{"compound": "hetaerolite (ZnMn2O4)", "method": "LAK", "remark": "in its own antiferromagnetic order", "magnetic moment per atom [μB/atom]": 0.00}
{"compound": "V", "space_group": "Im-3m", "method": "r²SCAN0", "magnetic moment per atom [μB/atom]": 1.03}
{"compound": "filled skutterudite LaFe4Sb12", "method": "revPBE+D3", "magnetic moment per atom [μB/atom]": 0.05}
{"compound": "tetragonal LaCoGe3", "space_group": "I4mm", "method": "BLYP", "magnetic moment per atom [μB/atom]": 0.00}
{"compound": "Cr23C6", "space_group": "Fm-3m", "method": "rVV10", "magnetic moment per atom [μB/atom]": 0.00}
{"compound": "hexagonal V2CAs", "space_group": "P6_3/mmc", "method": "r²SCAN+rVV10", "magnetic moment per atom [μB/atom]": 0.00}
{"compound": "α-KYbW2O8", "method": "DFT (LDA)", "magnetic moment per atom [μB/atom]": 0.08}
{"compound": "1T-TiTe2", "method": "vdW-DF2", "magnetic moment per atom [μB/atom]": 0.00}
{"compound": "monoclinic NbSe3", "space_group": "P2_1/m", "method": "r²SCAN+rVV10", "magnetic moment per atom [μB/atom]": 0.00}
{"compound": "tetragonal BaMn2Sb2", "space_group": "I4/mmm", "method": "rev-vdW-DF2", "remark": "in its own antiferromagnetic order", "magnetic moment per atom [μB/atom]": 0.00}
{"compound": "monoclinic TaNi3", "space_group": "P2_1/m", "method": "r²SCAN+D4", "magnetic moment per atom [μB/atom]": 0.00}
{"compound": "rutile-type CoF2", "method": "vdW-DF3-opt2", "remark": "in its own antiferromagnetic order", "magnetic moment per atom [μB/atom]": 0.00}
{"compound": "D022 VPt3", "method": "DFT (LDA)", "magnetic moment per atom [μB/atom]": 0.00, "lab value": "saturation moment per atom = 0.025 μB (4.2 K, high-field magnetization to 150 kOe)"}
{"compound": "orthorhombic Fe3Al2Si4", "space_group": "Cmcm", "method": "B3LYP", "magnetic moment per atom [μB/atom]": 0.00}
{"compound": "cubic perovskite KMnF3", "method": "SCAN", "remark": "in its own antiferromagnetic order", "magnetic moment per atom [μB/atom]": 0.00}
{"compound": "hexagonal Th7Rh3", "space_group": "P6_3mc", "method": "DFT (PBE)", "magnetic moment per atom [μB/atom]": 0.00}
{"compound": "type-a KCuF3", "method": "r²SCAN+D4", "remark": "in its own antiferromagnetic order", "magnetic moment per atom [μB/atom]": 0.00}
{"compound": "cubic Laves phase LaPt2", "method": "vdW-DF-cx", "magnetic moment per atom [μB/atom]": 0.00}
{"compound": "AuCu3-type YPd3", "method": "vdW-DF2", "magnetic moment per atom [μB/atom]": 0.00}
{"compound": "cubic HoIr", "space_group": "Pm-3m", "method": "optB86b-vdW", "remark": "4f moments left out", "magnetic moment per atom [μB/atom]": 0.00}
{"compound": "L12 LuPt3", "space_group": "Pm-3m", "method": "HSE06+D3", "magnetic moment per atom [μB/atom]": 0.07}
{"compound": "β-FeSi2", "method": "LAK", "magnetic moment per atom [μB/atom]": 0.00}
{"compound": "scheelite-type LiGdF4", "method": "HSEsol", "remark": "in its own antiferromagnetic order", "magnetic moment per atom [μB/atom]": 0.00}
{"compound": "C14 Laves phase NbFe2", "space_group": "P63/mmc", "method": "DFT (PBEsol)", "magnetic moment per atom [μB/atom]": 0.13}